First-principles data

PrCrTeO6 [P-31c]; r²SCAN+rVV10; bulk elastic modulus: 156 GPa
Rb4B9S9 [P-1]; DFT-r2SCAN; enthalpy of formation: -0.88 eV atom⁻¹
AgAlTe2 (silver aluminum telluride) [I-42d]; r²SCAN+rVV10; lightest principal electron mass: 0.14 m_e; heaviest principal electron mass: 0.15 m_e; energy separation to the next conduction band at the CBM: 0.49 eV; closest approach in energy of the next band to the lowest conduction band in the vicinity of the CBM: 0.42 eV; splitting between the spin-up and spin-down conduction band minima: 0.00 eV; m_h* along the lightest direction: 0.41 m_e
AgZnInSe3 (silver zinc indium selenide) [Cm]; r²SCANh; calculated electronic band gap: 0.96 eV
monoclinic Ag3VO4; DFT-HSE06; static ε_r: 10.0 [measured: static permittivity = 13 (polycrystal, 92% dense, 298 K, AC impedance spectroscopy)]
BeSnAsP [Cc], (010) surface; r²SCAN+rVV10; γ_surf: 1.04 J m-2
Lu7Y8WO20(O2)6 [P1], (2-10) surface; DFT-r2SCAN; γ_surf: 1.01 J m-2
W-Cr compound W11Cr5 [Pm]; DFT-r2SCAN; bulk elastic modulus: 249 GPa
Nb2Co3Ge (niobium cobalt germanide) [P63/mmc], (10-13) surface, NM calculation; DFT-PBEsol; γ_surf: 2.61 J m-2
Ba2Cu2CoO2S2 [I4/mmm]; DFT-r2SCAN; elongation ratio of the Wulff shape: 1; flatness of the crystal's equilibrium form: 1.17; average surface energy of the equilibrium crystal shape: 0.62 J m-2; 5 nm particle formation energy: -1.451 eV atom⁻¹; sphericity of the Wulff shape: 0.92
GeI2Cl [C2/m], (131) surface; r²SCAN+rVV10; γ_surf: 0.12 J m-2
K2MnO4 (potassium manganese oxide) [Pnma]; DFT-r2SCAN; enthalpy of formation: -1.82 eV atom⁻¹ [measured: formation enthalpy = -1180 kJ/mol (orthorhombic)]
LuSnSbO6 [P312]; DFT-HSE06; calculated electronic band gap: 4.74 eV
Sr16Co7ScNb8O48 [Fm-3m]; r²SCAN+U; enthalpy of formation: -2.88 eV atom⁻¹
ordered Mg1.5Cd1.5Rh [P-62m]; DFT-r2SCAN; bulk elastic modulus: 81 GPa
Sr2ZnMoO6 (strontium zinc molybdenum oxide) [P21/c], carriers: electrons; DFT-HSE06; minimum eigenvalue of the electron effective mass tensor at the HSE06 level: 1.80 m_e; largest principal electron effective mass (HSE06): 2.31 m_e; assured DOS mass m_d* for electrons from HSE06: 2.07 m_e; HSE06 Fermi surface complexity factor for electrons: 2.1; assured N_v*K* for electrons (HSE06): 1.1; min[E_CB2(k) − E_CB1(k)] for k near the CBM (HSE06): 0.00 eV
Hf4TaN4 (hafnium tantalum nitride) [I4/m], (001) surface; DFT-r2SCAN (remark: on (001), next to Hf and Ta); dissociation barrier of adsorbed N2 (r2SCAN): 0.40 eV; E_FS(N2 dissociation, adjacent fragments, r²SCAN): -2.62 eV
HfZr5N3 (hafnium zirconium nitride) [Cmmm], (010) surface; DFT-r2SCAN; r2SCAN E_ads(H2O, molecular): -1.17 eV
ordered In1.5Al0.5O3 [R-3]; r²SCAN+rVV10; volume: 11.7 Å³ per atom
TiGeO4 [P-421m]; DFT-r2SCAN; energy gain on self-trapping of an excess electron: 0.11 eV; electron polaron level depth (E_CBM − ε_pol): 0.71 eV; E_CBM − E_level for an electron self-trapped on titanium: 0.71 eV
ZnMnFe4O8 (zinc manganese iron oxide) [F-43m]; DFT-HSE06; max. atomic moment: 4.04 μ_B; saturation magnetization: 1.15 T; energy by which FM order is favored over the best competing order: -107 meV per magnetic atom [measured: Mn0.5Zn0.5Fe2O4 (alloy, Fd-3m): saturation magnetisation = 0.25 T (ceramic)]
Mn31InN32 (manganese indium nitride) [I4/mmm]; DFT-r2SCAN; bulk elastic modulus: 202 GPa
δ-SrSiO3; r²SCAN+U ΔSCF, scaled to measurement; predicted lowest Ce³⁺ 4f → 5d excitation energy: 3.70 eV
In4SeS5 [P3m1]; r²SCAN+rVV10; bulk elastic modulus: 39 GPa
In2AlN3 (indium aluminum nitride) [Cmc21]; DFT-r2SCAN; energy separation to the next conduction band at the CBM: 2.56 eV; minimum energy spacing between the highest and second-highest valence bands near the band edge: 0.16 eV; m_h* along the lightest direction: 0.36 m_e; effective hole mass m_h* along the direction of largest mass: 4.76 m_e; absolute VBM offset between spin channels: 0.00 eV; energy separation between the highest and second-highest valence bands at the VBM k-point: 0.29 eV
CuInSnS4 (copper indium tin sulfide) [Imma]; r²SCAN+rVV10; enthalpy of formation: -0.62 eV atom⁻¹
Sr3(BO3)2 [R-3c], interstitial H (H_i); derived from HSE06, and from the study of a defect (r²SCAN, against HSE06's band edges); formation energy of H⁺ with the Fermi level at the H donor level: 2.26 eV
CdCN2 [R-3m], (01-12) surface, atoms: as cut; r²SCAN+rVV10; VBM depth below vacuum (semi-local functional): 5.13 eV; E_vac − E_CBM (semilocal DFT): 2.36 eV
Föppl-structure Li2O2; an optimally tuned hybrid (PBE-based); calculated band gap indirectness (E_dir − E_g) from the optimally tuned hybrid: 0.00 eV; tuned fraction of short-range exact exchange: 42.8 %; Wannier function spread (tuning orbital): 1.65 Å²
Ca2La3Ge3 [P63/mcm]; DFT-r2SCAN; enthalpy of formation: -0.84 eV atom⁻¹
Ag2Ga2TeS3 [C2]; r²SCAN+rVV10; volume: 23.2 Å³ per atom
Pb16O15Te [Cm]; HSE06+D3; total magnetic moment per atom: 0.00 μB/atom